Calculated properties

| Compound | Symmetry | Case | Functional | Remark | Result | experimental value |
|---|---|---|---|---|---|---|
| In3Al4P4As3 | No. 160 | - | PET-OMat-S (machine-learned potential) | - | lowest optical phonon at the zone centre (negative if imaginary) 32.86 cm⁻¹ | - |
| Ca2GaSbO6 | No. 12 | - | SevenNet-0+D3(BJ) (machine-learned potential) | - | lowest optical phonon at the zone centre (negative if imaginary) 91.00 cm⁻¹ | - |
| Li2MgH4 | No. 139 | - | r2SCAN | - | lowest optical phonon at the zone centre (negative if imaginary) -317.2 cm⁻¹; mean electronic relative permittivity 3.382; long-wavelength refractive index (mean over directions) 1.839; birefringence (extraordinary less ordinary index) -0.105 | - |
| BeS | No. 164 | -3% biaxial strain in the (0001) plane | r²SCAN+D3(BJ) | - | lowest optical phonon at the zone centre (negative if imaginary) 176.2 cm⁻¹ | - |
| PbBiVO5 | No. 2 | at 2.5 GPa | PBEsol | - | lowest optical phonon at the zone centre (negative if imaginary) 44.69 cm⁻¹; mean electronic relative permittivity 5.687; long-wavelength refractive index (mean over directions) 2.385 | - |
| Na2YKI5Br | No. 1 | on the lattice of Na2YAgI5Br | HSE06 | - | lowest optical phonon at the zone centre (negative if imaginary) 32.87 cm⁻¹ | - |
| Na2ScBiS4 | P2/m | - | r²SCAN+D3(BJ)-ATM | - | lowest optical phonon at the zone centre (negative if imaginary) 76.76 cm⁻¹; mean electronic relative permittivity 6.479; long-wavelength refractive index (mean over directions) 2.546 | - |
| Sc6YN7 | No. 139 | - | PET-OMAD-S (machine-learned potential) | - | lowest optical phonon at the zone centre (negative if imaginary) 107.9 cm⁻¹ | - |
| TaSi2CGe2 | No. 44 | - | PBEsol | - | lowest optical phonon at the zone centre (negative if imaginary) 25.03 cm⁻¹ | - |
| SnSTe | No. 187 | - | r²SCAN+rVV10 | - | lowest optical phonon at the zone centre (negative if imaginary) -89.39 cm⁻¹ | - |
| Zn5SeTe4 | Imm2 | - | Stillinger-Weber (force field) | - | lowest optical phonon at the zone centre (negative if imaginary) 51.80 cm⁻¹ | - |
| NaInTe2 | No. 166 | - | vdW-DF2 | - | lowest optical phonon at the zone centre (negative if imaginary) 31.84 cm⁻¹ | - |
| CaCo2Si2 | No. 139 | - | MACE-MPA-0 (machine-learned potential) | - | lowest optical phonon at the zone centre (negative if imaginary) 171.2 cm⁻¹ | - |
| YSc2GaN4 | No. 65 | - | PBEsol | - | lowest optical phonon at the zone centre (negative if imaginary) 60.91 cm⁻¹ | - |
| Cu2Ge4Sb5As | No. 8 | - | PBEsol | - | lowest optical phonon at the zone centre (negative if imaginary) 40.44 cm⁻¹ | - |
| ordered Hf0.2Zr0.8 | No. 87 | - | PET-OMat-S (machine-learned potential) | - | lowest optical phonon at the zone centre (negative if imaginary) 88.35 cm⁻¹ | - |
| Y3GaSe2 | No. 71 | -2% biaxial strain in the (001) plane | PET-OMAD-S (machine-learned potential) | - | lowest optical phonon at the zone centre (negative if imaginary) 87.65 cm⁻¹ | - |
| Zn2SiGeSe6 | No. 146 | - | PET-OMat-S+D3(BJ) (machine-learned potential) | - | lowest optical phonon at the zone centre (negative if imaginary) 55.79 cm⁻¹ | - |
| PtSSe | No. 12 | - | PET-OMat-S+D3(BJ) (machine-learned potential) | - | lowest optical phonon at the zone centre (negative if imaginary) 101.1 cm⁻¹ | - |
| Ru5Ni | P-6m2 | - | PBEsol | - | lowest optical phonon at the zone centre (negative if imaginary) 83.78 cm⁻¹; resistivity from phonons at 300 K (in the basal plane) 9.385 μΩ cm; resistivity from phonons at 300 K (along c) 13.57 μΩ cm; electron-phonon coupling constant λ 0.428; electrons' mean free path at 300 K 6.023 nm | - |
| Nb2Pt | No. 140 | at 3 GPa | PBEsol | - | lowest optical phonon at the zone centre (negative if imaginary) 88.66 cm⁻¹ | - |
| CaLaCu | Cmcm | on the lattice of CaLaNi | PBEsol | - | lowest optical phonon at the zone centre (negative if imaginary) 49.63 cm⁻¹ | - |
| CoMoN2 | No. 186 | - | PET-OMat-S (machine-learned potential) | - | lowest optical phonon at the zone centre (negative if imaginary) 62.28 cm⁻¹ | - |
| Rh2CuAl | No. 123 | - | r2SCAN | - | lowest optical phonon at the zone centre (negative if imaginary) 99.94 cm⁻¹ | - |
| PdAuZn | No. 8 | - | PBEsol | - | lowest optical phonon at the zone centre (negative if imaginary) 70.75 cm⁻¹ | - |
| 2H-WSe2 | No. 194 | -3% uniaxial strain along [0001] | r²SCAN+D3(BJ) | - | lowest optical phonon at the zone centre (negative if imaginary) 28.14 cm⁻¹; mean lattice thermal conductivity at 300 K 39.71 W/(m K); lattice thermal conductivity across the c axis at 300 K 56.79 W/(m K); lattice thermal conductivity along the c axis at 300 K 5.540 W/(m K); mean lattice thermal conductivity at 300 K with a single isotope of each element 43.08 W/(m K) | unstrained WSe2 (P63/mmc): thermal conductivity = 2.2 W/(m K) (along c, 295 K, time-domain thermoreflectance), thermal conductivity = 40 W/(m K) (in the basal plane, 295 K, time-domain thermoreflectance), thermal conductivity = 2.45 W/(m K) (along c, 295 K, time-domain thermoreflectance) |
| NiAl3 | C2/m | -1% uniaxial strain along [100] | MEAM (force field) | doubtful: it relaxed to a cell whose proportions differ from the given one's by over 8% | lowest optical phonon at the zone centre (negative if imaginary) 149.1 cm⁻¹ | - |
| Hf2PtS4Se2 | No. 12 | - | PET-MAD-S 1.6+D3(BJ) (machine-learned potential) | - | lowest optical phonon at the zone centre (negative if imaginary) 42.15 cm⁻¹ | - |
| Sc3Sb2Se | No. 71 | -1.2% uniaxial strain along [100] | HSE06 | - | lowest optical phonon at the zone centre (negative if imaginary) 65.68 cm⁻¹ | - |
| γ′-Ni3Al | No. 221 | - | PET-OMat-S (machine-learned potential) | - | lowest optical phonon at the zone centre (negative if imaginary) 205.6 cm⁻¹ | - |
| Al4TeSe2S | No. 6 | - | HSE06+D3(BJ) | - | lowest optical phonon at the zone centre (negative if imaginary) 61.09 cm⁻¹ | - |
| delafossite AgInO2 | - | -1% uniaxial strain along [11-20] | PBEsol | - | lowest optical phonon at the zone centre (negative if imaginary) 82.25 cm⁻¹ | - |